intermetallic CsMgZn3Bi3 in Pmm2 was studied in r2SCAN (remark: without LO-TO splitting), where its ω_max(Γ) equals 235 cm⁻¹.
spinel CdGa2O4 was studied in r2SCAN+D3(BJ) (remark: without LO-TO splitting), where its ω_max(Γ) equals 728 cm⁻¹.
Rh7Ga in Fm-3m was studied in PET-OMat-S (machine-learned potential) (remark: without LO-TO splitting), where its ω_max(Γ) equals 255 cm⁻¹.
Ta2Si3C5 in P3m1 (-2.25% uniaxial strain along [0001], other dimensions held) was studied in SevenNet-l3i5 (machine-learned potential) (remark: without LO-TO splitting), where its ω_max(Γ) equals 881 cm⁻¹.
Co3PdGeSi3 in R3 was studied in PET-OMat-S (machine-learned potential) (remark: without LO-TO splitting), where its ω_max(Γ) equals 381 cm⁻¹.
MoS3 (molybdenum sulfide) in Imma was studied in PET-MAD-S 1.6 (machine-learned potential) (remark: without LO-TO splitting), where its ω_max(Γ) equals 466 cm⁻¹.
Within r2SCAN, Ca2Hf3O8 (calcium hafnium oxide) in C2/m (+1.5% shear strain between [100] and [010]) (remark: without LO-TO splitting) is found to have an ω_max(Γ) of 661 cm⁻¹.
Within rVV10, Zr3TiS8 (zirconium titanium sulfide) in R-3m (at 2 GPa) (remark: without LO-TO splitting) is found to have an ω_max(Γ) of 332 cm⁻¹.
Within PBEsol, wurtzite SiGe (+1.2% shear strain between [11-20] and [0001]) (remark: without LO-TO splitting) is found to have an ω_max(Γ) of 404 cm⁻¹. In the lab, Si0.5Ge0.5 (diamond-type random alloy, Fd-3m) shows a highest zone-centre phonon of 490 cm⁻¹ (film, 300 K, Raman scattering).
Within PBEsol, intermetallic Pt3RhCu2Al6 in I4mm (-1% biaxial strain in the (001) plane) (remark: without LO-TO splitting) is found to have an ω_max(Γ) of 341 cm⁻¹.
Pd3PtAg2S6 in P-3m1 (at 16 GPa) was studied in HSE06 (remark: without LO-TO splitting), where its ω_max(Γ) equals 405 cm⁻¹.
Ga2Al3N5 (gallium aluminum nitride) in R3m was studied in r2SCAN (remark: without LO-TO splitting), where its ω_max(Γ) equals 851 cm⁻¹.